Calculated properties

compound, space group, theory, remark, cell volume per atom [A^3/atom], lab value
Al6Ag2As3PTe4, Fmm2, HSE06 hybrid DFT, -, 26.3, -
LaCrCl6, Fm-3m, optPBE-vdW, -, 33.8, -
Co8V, I4/mmm, DFT (PBEsol), doubtful, 10.5, -
Pd2Pt5Fe5, C2/m, EAM (force field), -, 13.1, -
Al2CuNi2Ti, Amm2, r2SCAN meta-GGA, -, 12.6, -
AlCuMg2, P4mm, r2SCAN meta-GGA, -, 17.2, -
B19 AuTi, Pmma, DFT (PBEsol), -, 16.3, AuTi (Pm-3m): volume 17.23 Å³/atom (diffraction)
K2Rh2SeS3, Cm, DFT (PBEsol), -, 20.4, -
Sc2CdS4, Fd-3m, DFT (PBEsol), -, 21.7, -
Pd4ZrHf3Ge4, Pm, r2SCAN meta-GGA, -, 16.9, -
Ge3C2, Imm2, DFT (PBEsol), -, 13.7, -
In3ZnMg6Ca4, P1, HSE06 hybrid DFT, -, 26.9, -
Sn6AgCuAu6, R3, DFT (PBEsol), -, 22.1, -
NbTaGa2O8, P2, MACE-MPA-0 (machine-learned potential), -, 11.1, -
InCdCsP2, C2/m, DFT (PBEsol), -, 29.8, -
Ba2InSe4, P21/m, r2SCAN meta-GGA, -, 31.9, -
Ga3Al3PAs2Sb3, Cm, DFT (PBEsol), -, 25.3, -
β-hafnium, -, SevenNet-0 (machine-learned potential), -, 22.2, Hf (P63/mmc): volume 22.35 Å³/atom (diffraction)
ordered Ta0.25Nb0.75Se2, Imm2, rev-vdW-DF2, -, 22.1, -
ordered Hf1.5Zr0.5Rh, P4/mmm, DFT (PBEsol), -, 18.4, -
Nb5Ta2, R-3m, r2SCAN+SOC, -, 18.0, -
Ti4Fe5Al, P4/mmm, EAM (force field), -, 14.0, -
Al2B6P2Sb5As, Cm, r2SCAN meta-GGA, -, 18.3, -
Zn2HgMgTe4, Fmm2, r2SCAN meta-GGA, -, 31.5, -